Calculated properties

1. ordered Ge$_{0.25}$Si$_{0.75}$ (R3m), +1% biaxial strain parallel to (0001): PET-OMat-S (machine-learned potential) lowest optical phonon at the zone centre (negative if imaginary) 94.90 cm⁻¹
2. ordered Al$_{0.5}$Ga$_{0.5}$P (P3m1): PW91 mean electron effective mass 0.29 electron masses
3. rock-salt NaCl (Fm-3m), +3% uniaxial strain along [111], other dimensions held: PBE+D3 (remark: without LO-TO splitting) highest zone-center phonon frequency 139 cm⁻¹ [measured: NaCl (Fm-3m): highest zone-centre phonon = 164 cm⁻¹ (film, far-infrared transmission)]
4. α-anhydrous cadmium sulfate: AM05 volume 12.4 Å³ per atom [measured: volume = 12.12 Å³/atom (diffraction)]